Within hybrid DFT (HSE06), a sheet of BiSbTe3 (remark: doubtful) is found to have an ionization energy of 5.35 eV. lanthanum scandate (P3m1) (P = 8 GPa) was studied in GW (G0W0 from PBE), where its calculated band gap equals 5.48 eV. Experiment gives LaScO3 (Pnma) at ambient pressure a band gap of 6.0 eV (onset of optical conductivity). Within DFT-PBE, HfTi3O8 (Pmm2) (remark: doubtful) is found to have a mean electron mass of 8.75 m_e. CsCl-type RuTi was studied in PET-OMat-S (machine-learned potential), where its volume equals 14.6 Å³/atom. In experiments on it, the volume is 14.47 Å³/atom (diffraction). beta-silicon nitride (P63/m) (initial space group P63/m) was studied in DFT (LDA), where its mean electronic relative permittivity equals 4.309. In the lab, it shows an electronic permittivity of 4. Within DFT-PBE, AlAu3LaSi (P2/m) is found to have an energy of formation of -0.55 eV/atom. Within SevenNet-0+D3(BJ) (machine-learned potential), GeO8Si3 (C2) (-2.25% (001) biaxial strain) is found to have an energy relative to the unstrained cell of 2.808 meV/atom and a mean in-plane stress, positive in tension of -1.478 GPa. Within DFT-PBEsol, the cadmium zinc selenide Cd3ZnSe4 (P21) is found to have a mean electron mass of 0.06 m_e. intermetallic TaCoAl2 (Fmmm) (-0.8% [010] uniaxial strain) was studied in DFT-PBEsol, where its net moment equals 0.00 μB/atom. Within AM05, RuCoNi2 (F-43m) is found to have an energy of formation of 0.27 eV/atom. Within PBE+D3(BJ), WS2 (P63/mmc) (+1.5% biaxial strain in the (0001) plane) is found to have an energy relative to the unstrained cell of 7.184 meV/atom and a mean in-plane stress, positive in tension of 4.290 GPa. indium (I-43d) (-2% (001) biaxial strain) was studied in DFT (LDA) (remark: doubtful), where its energy relative to the unstrained cell equals 3.694 meV/atom. Within SCAN, TiCo2Al (P4/mmm) (-0.8% uniaxial strain along [001]) is found to have a density of states within about 0.2 eV of the Fermi level of 0.679 states/eV per atom and a mean Fermi velocity of 2.955 10⁵ m/s. PtS2Se2V (P-3m1) ((0001) biaxial strain, ε_∥ = +1.6%, ε_⊥ = 0) was studied in PBE+D3(BJ), where its density of states within about 0.4 eV of the Fermi level equals 0.491 states/eV per atom, its spin polarisation near the Fermi level equals 71.13 %, its largest spin moment on one atom equals 1.335 μB, its energy relative to the unstrained cell equals 5.200 meV/atom and its mean in-plane stress, positive in tension equals 2.788 GPa. the cerium hafnium silicide CeHf3Si4 (Pm) (+1% [100] uniaxial strain) was studied in DFT (r2SCAN), where its energy relative to the unstrained cell equals 1.198 meV/atom and its uniaxial stress, positive in tension equals 2.169 GPa. Within DFT-PBEsol, the titanium iridium palladium silicide TiIrPd2Si4 (Pm) is found to have a lattice constant a of 5.191 Å, a lattice constant b of 3.873 Å, a lattice constant c of 6.146 Å, a density of 8.319 g/cm³, a mean distance to the nearest neighbour of 2.461 Å and a β of the conventional cell of 114.0 °. Within DFT-PBE, BiPb2SbO6 (P4/mmm) (at 4 GPa) is found to have a density of states within about 0.2 eV of the Fermi level of 0.109 states/eV per atom. Within HSE03, Mg2SeTe4Zn3 (R3m) is found to have a calculated band gap of 1.31 eV. GeO4Si (P-421m) (P = 2.5 GPa) was studied in DFT-PBE, where its mean electron mass equals 0.36 m_e. intermetallic Ru7Co (Pmmm) (+0.8% (001) biaxial strain) was studied in SevenNet-l3i5 (machine-learned potential), where its energy relative to the unstrained cell equals 2.370 meV/atom and its mean in-plane stress, positive in tension equals 3.483 GPa. Within MACE-MPA-0 (machine-learned potential), Al2COZr4 (P-31m) is found to have an energy of formation of -1.06 eV/atom. Within GFN1-xTB (tight binding), CGe2Si (Cm) (+3% [001] uniaxial strain) is found to have a volume of 17.5 Å³/atom. Ag2GeS3 (Cc) was studied in DFT-PBE, where its mean electron mass equals 0.09 m_e. Within PBE+D3(BJ), the tin cadmium oxide SnCdO2 (Amm2) is found to have a density of 6.538 g/cm³, a mean distance to the nearest neighbour of 2.178 Å, a lattice constant a of 3.438 Å, a lattice constant b of 4.194 Å, a lattice constant c of 9.269 Å and a mean distance from the Cd site to its 3 nearest neighbours of 2.292 Å.